Computed values

compound, space group, case, method, remark, result, observed
Ba2RuH6, No. 225, "neutral barium vacancy, 36 atoms per supercell", LAK, -, computed widest gap near the Fermi level 1.786 eV; computed gap between filled and empty levels 0.000 eV, -
Ti2Mo6CN3, No. 5, "neutral molybdenum vacancy (next to 3 N), 36-atom cell, chemical potentials of the pure elements", PET-OMat-S (machine-learned potential), -, formation energy 1.53 eV, -
Ga2AlP2Sb, No. 44, "(0 1 0) surface, thickness t = 12.0 Å", HSE06, -, surface energy 0.81 J/m2, -
Ba2UCu2S5, C2/m, "neutral S vacancy (site 3 of 3), 30-atom cell", HISS, -, computed widest gap near the Fermi level 0.661 eV; computed gap between filled and empty levels 0.661 eV; net spin moment of the cell 6 μB; largest spin moment on one atom 1.883 μB, -
V3Ru, No. 63, "(0 0 1) surface, thickness t = 4.2 Å", PBEsol, -, work function 4.61 eV, -
ZnIn2S4, No. 111, -, PET-OMat-S (machine-learned potential), -, volume 24.8 Å³/atom, ZnIn2S4 (R3m): volume = 22.65 Å³/atom (diffraction)
Ga3PAs2, No. 5, -, MACE-MPA-0 (machine-learned potential), -, formation energy -0.38 eV/atom, -
LaCu2O4, No. 88, "neutral oxygen vacancy, 28 atoms per supercell", r2SCAN, -, mean outward shift of the defect site's first shell of neighbours 0.002 Å; largest shift of a host atom 0.229 Å, -
InAl4Sb5, I-4m2, "(100) surface, 8.8 Å film", r2SCAN, -, surface energy 0.60 J/m2, -
CoCuSnBi, P3m1, -, PBEsol, -, volume 18.3 Å³/atom, -
Al4PAsSb2, No. 160, "neutral antimony vacancy (site 1 of 2), 32-atom cell, chemical potentials of the pure elements", LDA, doubtful: it includes the strain energy of another functional's geometry, formation energy 3.45 eV, -
Mg2Sc2Pt3, No. 166, -, HSE06, -, density of states within about 0.4 eV of the Fermi level 0.416 states/eV per atom, -
Sr5SnSe6, No. 12, -, r2SCAN, -, volume 30.5 Å³/atom, -
K2V2HF3Cl4, Fmmm, -, PBEsol, -, density of states within about 0.4 eV of the Fermi level 0.422 states/eV per atom; spin polarisation near the Fermi level 100 %; largest spin moment on one atom 1.386 μB; energy of mixing from KVF2Cl2 and KVH2Cl2 in the P4/mmm structure -0.739 meV/atom, -
ScIrCoSn, F-43m, -, r2SCAN, -, density of states within about 0.2 eV of the Fermi level 0.308 states/eV per atom; mean Fermi velocity 5.565 10⁵ m/s; spin polarisation near the Fermi level 65.87 %; largest spin moment on one atom 1.395 μB, -
NbWGe4, No. 12, "(1 1 0) surface, thickness t = 9.3 Å", SCAN, -, work function 4.90 eV, -